Calculations on SnGe13 [I-4m2] with DFT-r2SCAN yield a volume per atom of 23.7 Å³ per atom.
Calculations on NbNi$_{3}$ [#221] with DFT-PBEsol yield a volume per atom of 12.0 Å³ per atom. Experiment gives NbNi3 (Pmmn) a volume of 12.32 Å³/atom (diffraction).